Calculated properties

We ran PBE on GeSiO4 (110) (space group C222_1) (thickness t = 10.2 Å) and found that its CBM depth below vacuum is 4.51 eV. When a freestanding sheet of W2Se3S (space group Cm) (2 ML) is calculated with LDA (remark: doubtful), the ionisation energy is 5.52 eV. We ran MS2 on Ga3AlP2As2 (010) (space group Cm) (thickness t = 8.0 Å) and found that its ionisation energy is 5.51 eV. When a freestanding sheet of VS2 (space group P-3m1) (4 ML) is calculated with PBE+D3(BJ), the avg. NN distance rNN is 2.332 angstrom, the vertical height h between the lowest and highest atoms is 19.78 angstrom and the average interlayer spacing is 5.607 angstrom. We ran PET-OMat-S (machine-learned potential) on InGa2Sb3 (space group P3m1) and found that its GH is 21.85 GPa, its E_Hill is 55.34 GPa, its elastic stiffness constant C11 is 70.99 GPa, its elastic stiffness constant C12 is 25.01 GPa, its elastic stiffness constant C13 is 20.69 GPa and its elastic stiffness constant C33 is 80.64 GPa. We ran r2SCAN on O(i)^{0} in Hf2TiC3 (space group P-3m1) (24-site supercell, all Δμ = 0 relative to the elemental phases) (remark: doubtful) and found that its E_f is 1.03 eV. When Hf2Ge3SiN8 (space group R-3m) is calculated with PBEsol, the hole eff. mass (directional harmonic avg.) is 0.816 m_0. We ran vdW-DF2 on TiSiO4 (space group I41md) (remark: doubtful: it includes the strain energy of another functional's geometry) and found that its ΔEf is -2.89 eV/atom. We ran r2SCANh on Ba2SrTi3O9 (space group P3m1) (remark: doubtful: it includes the strain energy of another functional's geometry) and found that its ΔH_mix relative to BaTiO3 (R3m) and SrTiO3 (R3m) is 7.698 meV atom⁻¹. When a neutral In interstitial in InGaZnO4 (space group R3m) (28-atom cell) is calculated with WC, the computed width of the largest electronic gap close to EF is 0.476 eV and the computed gap between the highest occupied and lowest unoccupied levels is 0.000 eV. Measurements on undoped InGaZnO4 (R-3m) find a band gap of 3.27 eV (powder, optical gap). We ran r2SCAN on Hf2ZrTiN4 (space group C2/m) and found that its density of states within about 0.4 eV of the Fermi energy is 0.366 states/eV per atom. We ran r2SCAN on a (10-10)-cut slab of CaGa2 (film thickness ~8 Å) (remark: doubtful) and found that its density of states within about 0.2 eV of the Fermi energy is 0.686 states/eV per atom.